When Ga (Cmce) is calculated with LDA, the density of electronic states g(E) within roughly 0.4 eV on either side of the Fermi level is 0.214 states/eV per atom.
When a 2D sheet of Ge2CO2 (both in-plane lattice constants changed by +3%) is calculated with PBE+D3(BJ), the ionization potential is 7.47 eV.
When a 2D sheet of molybdenum(IV) selenide (both in-plane lattice constants changed by +1.5%) is calculated with PBE, the work function is 5.21 eV.
When rhombohedral SrZrN2 (R-3m, no. 166) is calculated with HSE06@PBE, the theoretical bandgap is 1.30 eV.
We ran GW (G0W0@PBEsol) on trigonal CdZnS2 (P3m1, no. 156) and found that its theoretical minimum direct energy gap is 2.371 eV.
When fluorite-type platinum dialuminide (Fm-3m, no. 225) ((001) biaxial strain, ε = +1%) is calculated with MACE-MPA-0 (machine-learned potential), the average volume per atom is 17.5 A^3/atom. As measured, unstrained PtAl2 (Fm-3m) has a volume of 17.20 Å³/atom (diffraction).
When InBN2 (P-6m2) is calculated with rev-vdW-DF2, the average volume per atom is 15.2 A^3/atom.
When tetragonal CdZnHg2Te4 (P-42m, no. 111) is calculated with PBEsol, the a-axis lattice constant is 6.407 Å, the lattice parameter c is 6.401 Å, the ρ_calc is 6.885 g/cm3, the average distance from each atom to its closest neighbor is 2.714 Å, the minimum distance from Cd to its nearest neighbors is 2.809 Å and the longest Cd–neighbour distance in the first coordination sphere is 2.809 Å.
We ran PBEsol on trigonal Sn2Si4C3Ge3 (P3m1, no. 156) and found that its formation energy per atom is 0.43 eV per atom.
When trigonal Ga3AlAs4 (P3m1, no. 156) is calculated with PW91, the theoretical minimum direct energy gap is 0.647 eV. Experiment gives Ga0.75Al0.25As (alloy, F-43m) a band gap of 1.81 eV (film, 300 K, direct, reflectivity).
We ran PBEsol on rhombohedral Co3PtSi4 (R3, no. 146) (-1% uniaxial strain parallel to [0001]) and found that its density of electronic states g(E) within roughly 0.2 eV on either side of the Fermi level is 0.442 states/eV per atom.
When Ba2GaSbO6 (P4/mmm) is calculated with r2SCAN (remark: doubtful: it includes the strain energy of another functional's geometry), the formation energy per atom is -2.38 eV per atom.
We ran PBEsol on tetragonal SmNiFeSn2 (I-4m2, no. 119) and found that its a-axis lattice constant is 4.361 Å, its lattice parameter c is 10.65 Å, its ρ_calc is 8.236 g/cm3, its average distance from each atom to its closest neighbor is 2.682 Å, its minimum distance from Sn to its nearest neighbors is 2.502 Å and its longest Sn–neighbour distance in the first coordination sphere is 2.502 Å.
We ran PBE on monoclinic KNaCo4Se4 (C2/m, no. 12) ((001) biaxial strain, ε = -1.5%) and found that its longest Co–neighbour distance in the first coordination sphere is 2.365 Å and its strain perpendicular to the (001) plane is 1.023 %.
We ran PBEsol on monoclinic La2Nb2O9 (C2/m, no. 12) and found that its ρ_calc is 5.327 g/cm3, its average distance from each atom to its closest neighbor is 2.002 Å, its a-axis lattice constant is 15.41 Å, its length of lattice vector b is 3.858 Å, its lattice parameter c is 6.737 Å and its ∠(a, c) of the conventional cell is 108.9 degrees.
We ran EAM (force field) on rhombohedral AgAuAl (R3m, no. 160) (remark: doubtful: it relaxed to a cell whose proportions differ from the given one's by over 8%; without LO-TO splitting) and found that its highest-frequency Γ mode without LO–TO splitting is 225 cm^-1.